DFT results

Crystal, Space group, Functional, Result, expt.
SrRuAs2, P4/nmm, r²SCAN, unscreened free-carrier plasma energy ħω_p 5.43 eV; minimum unscreened plasma energy over polarizations 0.48 eV; first (lowest) plasmon energy 4.10 eV; transparency bandwidth above the plasmon resonance 0.00 eV; percentage of solar radiation absorbed by an opaque slab 45 %; visible transmittance T_vis at a film thickness of 10 nm 33 %, -
Sr2Zn4Ga3Si, "P-4m2, tetragonal", r²SCAN, E_form -0.4 eV atom⁻¹, -
La6PdAu2N, "P2_1/c, monoclinic", r²SCAN, electric field gradient V_zz at N 1.15 ×10²¹ V/m²; quadrupole asymmetry parameter for nitrogen 0.17; magnitude of the N quadrupole coupling constant 0.571 MHz; highest nuclear quadrupole resonance frequency of nitrogen 0.452 MHz, -
FrIrCl6, R-3m, r²SCAN, Curie transition temperature 161 K; MFA critical temperature T_c 208 K; Curie–Weiss temperature 208 K; energy width of the spin-wave spectrum 75 meV, -
Rb3Ag2NpBr9, "P-3m1, trigonal", r2SCAN+U, magnetic moment 0.0 μB per atom, -
V12CoSi3, "Pmmm, orthorhombic", r²SCAN, N(E_F) 0.92 per eV per atom, -
Ca2MnNb2O8, C2/c, r2SCAN+U, E(VB) − E(VB−1) in the spin channel of the valence-band maximum 0.00 eV, -
TiVMoMn, "P4mm, tetragonal", r²SCAN, average Bader charge of Ti 1.05 e; average Bader charge of V 0.57 e; average Bader charge of Mo -0.99 e; average Bader charge of Mn -0.64 e, -
NaGaOSe, "Pmc2_1, orthorhombic", r²SCAN, magnitude of the Ga quadrupole coupling constant 24.3 MHz; highest nuclear quadrupole resonance frequency of gallium 12.3 MHz; electric field gradient V_zz at O 8.63 ×10²¹ V/m²; quadrupole asymmetry parameter for oxygen 0.66; magnitude of the O quadrupole coupling constant 5.34 MHz; highest nuclear quadrupole resonance frequency of oxygen 1.50 MHz, -
NdCrAsO, P4/nmm, r²SCAN, volume per atom 18 Å³/atom, "volume = 17.49 Å³/atom (300 K, diffraction)"
Sr2CeUO6, "P2_1/c, monoclinic", r2SCAN+U, average volume of strontium atoms by Bader partitioning 17.3 Å³; average volume of cerium atoms by Bader partitioning 17.9 Å³; average volume of uranium atoms by Bader partitioning 15.3 Å³; average volume of oxygen atoms by Bader partitioning 15.6 Å³, -
KScS2, "R-3m, rhombohedral", r2SCAN shifted to the HSE06 gap, ordinary-ray index of refraction at a wavelength of 589 nm 2.42; refractive index along the c axis at 589 nm 2.23, -